- CeO4PdSr [I4mm]: GGA-PBE V/N 15 Å3/atom
- NbSe2 [I4_1/amd]: GGA-PBE V/N 23 Å3/atom [lab value: NbSe2 (P-6m2): volume = 22.24 Å³/atom (diffraction)]
- S3SeTeZn5 [Imm2], -1.5% biaxial strain in the (001) plane: Stillinger-Weber (force field) V/N 22 Å3/atom
- IrPb [R-3m]: GGA-PBEsol V/N 19 Å3/atom [lab value: IrPb (P63/mmc): volume = 19.21 Å³/atom (diffraction)]